Computed values

With r2SCAN, we obtain for Ba1 O6 Sc2 Zr1 (P4/mmm, #123) a V/N of 13 A^3/atom.

With MACE-MPA-0 (machine-learned potential), we obtain for Ag5 Hg1 O6 Sb1 (P-31c, #163) (ε_biax = -3.6% in the (11-20) plane) a V/N of 15 A^3/atom.

Calculations on Cl3 P3 Pb2 Ti2 (P-6m2, #187) with r2SCAN+SOC yield a V/N of 21 A^3/atom.

Calculations on AlNbCo6 (P4/mmm) with SevenNet-l3i5 (machine-learned potential) yield a V/N of 12 A^3/atom.

With rVV10, we obtain for Mo1 S1 Te1 (P3m1, #156) (ε_biax = -2% in the (0001) plane) a V/N of 22 A^3/atom.

With PBEsol, we obtain for O6 Sn1 Sr2 Ti1 (I4/m, #87) a V/N of 12 A^3/atom.

With PBE, we obtain for HfTiGe2 (Amm2) (+2% biaxial strain in the (001) plane) a V/N of 18 A^3/atom.

With PET-OMat-S (machine-learned potential), we obtain for Cu2 Ga1 Sc1 Se4 (I-4, #82) a V/N of 24 A^3/atom.

With PBEsol, we obtain for HfZrO4 (I41/a) (-1.2% uniaxial strain along [001]) a V/N of 11 A^3/atom.

With PET-OMat-S (machine-learned potential), we obtain for WTeMoO9 (P-3m1) (P-3m1 order with 0% unlike pairs) a V/N of 14 A^3/atom.

Calculations on δ-MoN (P6_3mc, #186) (ε_biax = -1.5% in the (0001) plane) with r2SCAN yield a V/N of 10 A^3/atom. In experiments on unstrained MoN (P63mc), the volume is 10.01 Å³/atom (diffraction).

With PBEsol, we obtain for TaMoN2 (Imm2) (-2.4% uniaxial strain along [010]) a V/N of 10 A^3/atom.

With PBE+D3(BJ), we obtain for In3GaO6 (R3) a V/N of 12 A^3/atom.

With PET-OMAD-S (machine-learned potential), we obtain for B1 LaBi a V/N of 36 A^3/atom.

Calculations on Cd1 Mn1 Se2 (I4_1/amd, #141) with SevenNet-0 (machine-learned potential) yield a V/N of 22 A^3/atom.

With r2SCAN+rVV10, we obtain for Sc2TaVO8 (I-4) (-1.5% biaxial strain in the (001) plane) a V/N of 10 A^3/atom.

Calculations on Ba2 Bi1 O6 Sc1 (P4/mmm, #123) (P4/mmm atomic arrangement with 67% mixed pairs) with r2SCAN yield a V/N of 15 A^3/atom.

Calculations on Br6 Cs2 Pb1 Zn1 (P4/mmm, #123) (at 1.5 GPa) with PBE yield a V/N of 35 A^3/atom.

With PBEsol, we obtain for Hg2Zn2SeSTe2 (P3m1) (+3% uniaxial strain along [0001]) a V/N of 28 A^3/atom.

Calculations on Co4 Cu1 Ni3 (Pmmm, #47) (-1.5% [010] uniaxial strain) with LDA yield a V/N of 10 A^3/atom.

With PBE, we obtain for BaYAs (I4/mmm) (+1% biaxial strain in the (110) plane) a V/N of 30 A^3/atom.

Calculations on Br1 Cl1 Cs1 In1 (P4mm, #99) with vdW-DF-cx yield a V/N of 32 A^3/atom.

With PBEsol, we obtain for ordered Ge0.5Si0.5O2 (P6_3, #173) a V/N of 17 A^3/atom.

With r2SCAN+D3(BJ), we obtain for ordered InSe0.25S0.75 (P1, #1) (ε_biax = +0.75% in the (001) plane) a V/N of 25 A^3/atom.